Calculated properties

Formula, Space group, Case, Method, Remark, Result, experiment
trigonal BeMg3O4, No. 156, -, DFT-LDA, doubtful: it includes the strain energy of another functional's geometry, formation enthalpy -2.96 eV per atom, -
tetragonal Pt2Bi, No. 129, lattice parameters set to Pt2Sb values, GGA-PBE, -, nearest-neighbor distance averaged over all atoms 2.748 Å; ⟨d⟩ from the Bi site to its 9 NNs 2.956 Å, -
rhombohedral CaNb2V2O11, No. 166, -, r²SCAN, -, net magnetization 0.00 Bohr magnetons per atom, -
hexagonal ZrTiVN, No. 187, -3% biaxial (0001) strain at constant perpendicular cell length, PET-OMAD-S (machine-learned potential), -, elastic strain energy 31.76 meV per atom; average in-plane stress (σ_xx + σ_yy)/2 (tensile > 0) -12.97 GPa, -
silicon, -, under 1.5 GPa pressure, r2SCAN+rVV10, -, theoretical band-gap energy 0.71 eV, "Si (diamond structure, Fd-3m) at ambient pressure: band gap = 1.12 eV"
hexagonal NbWS4, No. 187, -, r²SCAN, -, density of states within about 0.2 eV of the Fermi energy 0.445 states/eV per atom, -
BaPbTi2O6, Amm2, -, GGA-PBEsol, doubtful, harmonic average of the effective mass of holes over crystal directions 0.921 m_0, -
orthorhombic silver gallium oxide, No. 65, -, vdW-DF-cx, -, theoretical band-gap energy 0.00 eV, "AgGaO2 (3-layer polytype, R-3m): band gap = 2.5 eV (powder, diffuse reflectance)"
monoclinic Ga2YBN4, No. 6, -, GGA-PBEsol, -, volume per atom 11.4 Å³/atom, -
hexagonal zinc telluride, No. 186, -, WC, -, formation enthalpy -0.25 eV per atom, "ZnTe (F-43m): formation enthalpy = -119.2 kJ/mol, or -0.6177 eV/atom (experimental value from handbooks)"
ZrSiO4, I41/amd, -0.75% uniaxial strain along [001], GGA-PBEsol, doubtful, effective mass of electrons 2.76 m_0, -
orthorhombic rubidium hydroxide, No. 63, [010]–[001] shear strain: +3%, HSE06@PBE, -, theoretical band-gap energy 4.91 eV, -
rhombohedral antimony trisulfide, No. 166, -, DFT-LDA, -, volume per atom 22.7 Å³/atom, Sb2S3 (Pnma): volume = 24.30 Å³/atom (diffraction)
In3GaP4, P-43m, -, GGA-PBE, -, theoretical band-gap energy 0.62 eV, "In0.75Ga0.25P (P63mc): band gap = 1.6 eV (nanostructure, 10 K, photoluminescence assigned to band-to-band emission)"
cubic GdPtHgMg, No. 216, under 3 GPa pressure, PBEsol+U, -, net magnetization 1.81 Bohr magnetons per atom, -
rhombohedral ordered RbBa1.5Sr1.5, No. 160, -, r²SCAN, -, density of states within about 0.2 eV of the Fermi energy 1.453 states/eV per atom, -
zinc-blende SiGe, F-43m, at 1 GPa, DFT-LDA, without LO-TO splitting, highest optical phonon frequency at Γ 417 cm⁻¹, "Si0.5Ge0.5 (diamond-type random alloy, Fd-3m): highest zone-centre phonon = 490 cm⁻¹ (film, 300 K, Raman scattering)"
rhombohedral WCo3GeSi3, No. 146, -, MACE-MPA-0 (machine-learned potential), -, formation enthalpy -0.33 eV per atom, -
monoclinic Fe3CoNi8, No. 10, -, GGA-PBEsol, -, net magnetization 1.22 Bohr magnetons per atom, -
trigonal lanthanum yttrium oxide, No. 164, (0001) in-plane biaxial strain of +1.6%, DFT-LDA, -, effective mass of electrons 1.04 m_0, -
tetragonal copper(I) vanadate, No. 121, +2% uniaxial strain parallel to [100], GGA-PBE, -, volume per atom 11.9 Å³/atom, -
cubic Mn3ZnTe4, No. 215, lattice parameters set to ZnCd3Te4 values, DFT-LDA, -, density of states within about 0.2 eV of the Fermi energy 0.526 states/eV per atom; DOS spin polarization near E_F -65.57 %; maximum atom-resolved spin moment 4.236 μ_B, -
Ga2SeS, R3m, +3.38% shear strain between [1-100] and [0001], PBE+D3(BJ), -, nearest-neighbor distance averaged over all atoms 2.407 Å; shortest S–neighbor distance in the first coordination shell 2.370 Å; maximum distance from S to its first-shell neighbors 2.373 Å, -
CrPb2O5, C2/m, "+1.6% uniaxial strain along [100], other dimensions held", HSE, -, theoretical band-gap energy 2.80 eV, "CrPb2O5 (C2/m): band gap = 2.4 eV (film, spectral photoconductivity)"